When a neutral zinc-on-selenium antisite (Zn_Se) (site 2 of 3) in Zn2SSe (space group P1) (36-atom supercell) is calculated with HSE06, the calculated largest gap near E_F is 1.140 eV, the calculated energy of the lowest unoccupied state relative to the highest occupied state is 0.000 eV and the maximum local spin moment is 0.247 Bohr magnetons. When a neutral As vacancy in Cs2Sr2AsBi (space group P4mm) (24-atom cell) is calculated with evGW0@r²SCAN, the calculated largest gap near E_F is 0.872 eV. When a substitutional iridium impurity at the tin site (Ir_Sn) in alpha-SnS (space group Pnma) (sublattice concentration 1/16) is calculated with PBE0-1/3, the calculated largest gap near E_F is 2.136 eV, the calculated energy of the lowest unoccupied state relative to the highest occupied state is 2.136 eV, the M_tot per cell is 1 Bohr magnetons and the maximum local spin moment is 0.600 Bohr magnetons. Experimentally, undoped SnS (herzenbergite, Pnma) has a band gap of 1.1 eV (indirect). When a neutral lithium vacancy (V_Li) in Li2SrSiO4 (space group I-42m) (32-atom supercell) is calculated with HSE06, the calculated largest gap near E_F is 6.483 eV, the calculated energy of the lowest unoccupied state relative to the highest occupied state is 0.160 eV, the M_tot per cell is 1 Bohr magnetons and the maximum local spin moment is 0.142 Bohr magnetons. We ran PBEsol on Sc3Al3WO12 (space group R3) and found that its calculated largest gap near E_F is 3.374 eV and its calculated energy of the lowest unoccupied state relative to the highest occupied state is 3.374 eV. When a substitutional magnesium impurity at the yttrium site (Mg_Y) in YHOS (space group P21/m) (sublattice concentration 1/8) is calculated with HSE06, the calculated largest gap near E_F is 3.503 eV and the calculated energy of the lowest unoccupied state relative to the highest occupied state is 0.000 eV. When ThTa2O7 (space group P-1) is calculated with HSE06, the calculated largest gap near E_F is 4.271 eV and the calculated energy of the lowest unoccupied state relative to the highest occupied state is 4.271 eV. When Au substituting for Al in Al2O3 (space group Pbcn) (1 in 16) is calculated with HSE06, the calculated largest gap near E_F is 2.738 eV, the calculated energy of the lowest unoccupied state relative to the highest occupied state is 2.358 eV, the M_tot per cell is 2 Bohr magnetons and the maximum local spin moment is 0.941 Bohr magnetons. Measurements on undoped Al2O3 (R-3c) find a band gap of 9.0 eV.